DFT results

Compound	Symmetry	expt.	Theory	Remark	Result
hexagonal Ru$_{3}$B$_{5}$	No. 187	-	r2SCAN meta-GGA	-	calculated band gap 0.00 eV
rhombohedral BiAlO3	R3c	density 8.201 g/cm³ (perovskite, from unit-cell volume)	r2SCAN meta-GGA	-	density 8.47 g/cm³; energy above competing phases 53 meV/atom; cohesive energy 5.14 eV/atom
hexagonal MnS	No. 194	MnS (Fm-3m): cohesive energy 4.009 eV per atom (298 K); MnS (alabandite, Fm-3m): density 4.055 g/cm³ (at STP)	r2SCAN meta-GGA	-	density 4.24 g/cm³; energy above competing phases 30 meV/atom; cohesive energy 4.18 eV/atom
rhombohedral K$_{3}$Cu$_{3}$As$_{2}$	No. 166	-	HSE06 hybrid DFT	-	calculated least direct gap 2.05 eV
CaCl2-type PtO$_{2}$	-	-	rev-vdW-DF2	-	net magnetic moment 0.00 μB/atom
tetragonal HgZnI$_{4}$	No. 115	-	HSE06 hybrid DFT	-	calculated band gap 2.50 eV
hexagonal Cu$_{2}$ZnS$_{3}$	No. 194	-	r2SCAN meta-GGA	-	volume 17.6 Å³/atom
tetragonal Ba$_{5}$Nb$_{8}$O$_{18}$	No. 123	-	r2SCAN meta-GGA	-	width of the hyperbolic range of photon energy 0.00 eV; chroma C* 10; lightness L* 51; redness a* -3; yellowness b* 10; least plasma energy over polarisations 2.00 eV
β-Cu2HgI4	I-42m	-	r2SCAN+rVV10	-	hole mass in the heaviest direction 1.27 mₑ; holes' distance to the next band at their edge 0.00 eV; electrons' least distance to the next band, among the states near their edge 2.06 eV; holes' least distance to the next band, among the states near their edge 0.00 eV
tetragonal ZrSiTe	No. 129	-	HSE06 hybrid DFT	-	calculated band gap 0.00 eV
tetragonal Pd$_{2}$AgAu	No. 139	-	DFT (PBEsol)	-	logarithmic mean energy of the phonons that couple 12.1 meV; product of λ and the phonons' mean square energy 26 meV²
orthorhombic AcTe$_{2}$S	No. 63	-	r2SCAN+rVV10	-	least plasma energy over polarisations 0.19 eV; share of sunlight that a flat surface absorbs 37 %; plasmonic quality −ε1/ε2 at 633 nm 1.61; reflectance at 633 nm 65 %
rock-salt PbTe	-	highest zone-centre phonon 31.7 cm⁻¹ (a transverse optical mode, at 300 K)	r2SCAN+rVV10	without LO-TO splitting	highest zone-center phonon frequency 36 cm-1
trigonal ScTiMo$_{2}$C$_{4}$	No. 164	-	r2SCAN meta-GGA	-	net magnetic moment 0.00 μB/atom
monoclinic Li$_{2}$ZnUO$_{4}$	No. 8	-	r2SCAN+U	-	net magnetic moment 0.00 μB/atom
AgBiS2	Fd-3m	-	an optimally tuned hybrid (PBE-based)	-	tuned share of exact exchange at short range 19.1 %; spread of the Wannier function that it's tuned on 3.59 Å²
LiNbO3-type FeInO$_{3}$	No. 161	-	r2SCAN+U	-	largest atomic moment 3.93 μB; magnetisation 0.00 T; lead of parallel spins over the best other order -162 meV per magnetic atom
rhombohedral YScAl$_{2}$C$_{2}$O$_{2}$	No. 166	-	r2SCAN meta-GGA	-	formation energy -1.83 eV/atom
monoclinic PbAl$_{2}$I$_{2}$Br$_{6}$	No. 12	-	rev-vdW-DF2	-	calculated least direct gap 2.94 eV
cubic Sc$_{4}$Ru$_{7}$Ge$_{6}$	No. 229	-	PBEsol, Reuss's bound at 300 K	-	Reuss bulk modulus at 300 K by PBEsol 172.4 GPa
monoclinic Ba$_{2}$SrNbO$_{5}$(OH)	No. 4	-	DD-r2SCANH with spin-orbit coupling	-	excess of the least direct gap over the band gap by DD-r2SCANH 0.00 eV
orthorhombic NbNBr$_{2}$	No. 44	-	r2SCAN+rVV10	-	formation energy -0.77 eV/atom
hexagonal TaMoTe$_{2}$	No. 174	-	r2SCAN+rVV10	-	net magnetic moment 0.00 μB/atom
orthorhombic Tl$_{2}$MoO$_{4}$	No. 19	-	r2SCAN+rVV10	-	density 7.12 g/cm³; cohesive energy 4.83 eV/atom